DFT results

When 2H delafossite CuGaO2 is calculated with r2SCAN+D3(BJ)-ATM, the formation energy is -1.52 eV atom⁻¹. When Ba2HfPtO6 (space group Fm-3m) is calculated with MS0, the formation energy is -2.66 eV atom⁻¹. We ran r2SCAN meta-GGA on Sr2ScAgF8 (space group I4/mmm) and found that its formation energy is -3.69 eV atom⁻¹. We ran PET-OMAD-S (machine-learned potential) on Li2Mg2AsP (space group P-4m2) ((1,1) superlattice) and found that its formation energy is -0.75 eV atom⁻¹. When Cs2WO4 (space group I-42m) is calculated with DFT (PBEsol), the formation energy is -2.19 eV atom⁻¹. When Hf2Ti2CN3 (space group P3m1) is calculated with r2SCAN+SOC, the formation energy is -1.55 eV atom⁻¹. We ran MACE-MPA-0 (machine-learned potential) on Ca2TlIO6 (space group R3) and found that its formation energy is -1.74 eV atom⁻¹. When Zr3Co4Zn (space group R-3m) is calculated with r2SCAN meta-GGA, the formation energy is -0.28 eV atom⁻¹. When VFeRhPt (space group Pmmm) is calculated with r2SCAN+rVV10 (remark: doubtful: it includes the strain energy of another functional's geometry), the formation energy is -0.48 eV atom⁻¹. We ran r2SCAN+rVV10 on Ti2SSeTe2 (space group Pm) and found that its formation energy is -1.16 eV atom⁻¹. We ran vdW-DF3-opt2 on Zn3SeC3 (space group P-6m2) and found that its formation energy is 0.74 eV atom⁻¹. We ran HSE06 hybrid DFT on Cs5CuSbAs (space group R3m) and found that its formation energy is -0.38 eV atom⁻¹. We ran r2SCAN meta-GGA on AgIr2Sn2 (space group P-3m1) and found that its formation energy is -0.05 eV atom⁻¹. We ran r2SCAN meta-GGA on Sc2SiS (space group R-3m) and found that its formation energy is -1.43 eV atom⁻¹. When La6AsP3 (space group Cm) is calculated with r2SCAN meta-GGA, the formation energy is -1.42 eV atom⁻¹. We ran DFT-LDA on ordered In0.25Al0.75Sb (space group I-42m) and found that its formation energy is -0.15 eV atom⁻¹. When Mg6SeTe5 (space group R3) is calculated with DFT (PBEsol), the formation energy is -0.89 eV atom⁻¹. We ran DFT (PBEsol) on PtAu3 (space group P-6m2) and found that its formation energy is 0.03 eV atom⁻¹. When NiPd3Ag (space group C2/c) is calculated with SevenNet-l3i5 (machine-learned potential), the formation energy is 0.06 eV atom⁻¹. We ran SevenNet-0 (machine-learned potential) on SrCdS2O8 (space group R-3) and found that its formation energy is -1.81 eV atom⁻¹. When LaY2Ga (space group P4/mmm) is calculated with PET-MAD-S 1.6 (machine-learned potential), the formation energy is -0.36 eV atom⁻¹. We ran r2SCAN meta-GGA on Si5Sn (space group P3m1) and found that its formation energy is 0.11 eV atom⁻¹. When Zr3MoRh2 (space group P4/mmm) is calculated with TPSS (remark: doubtful: it includes the strain energy of another functional's geometry), the formation energy is -0.56 eV atom⁻¹. We ran LAK on VGaCo2 (space group P4/mmm) (remark: doubtful: it includes the strain energy of another functional's geometry) and found that its formation energy is -0.12 eV atom⁻¹. Experiment gives VGaCo2 (Fm-3m) a formation enthalpy of -113 kJ/mol, or -0.294 eV per atom (at 298 K, by direct synthesis calorimetry).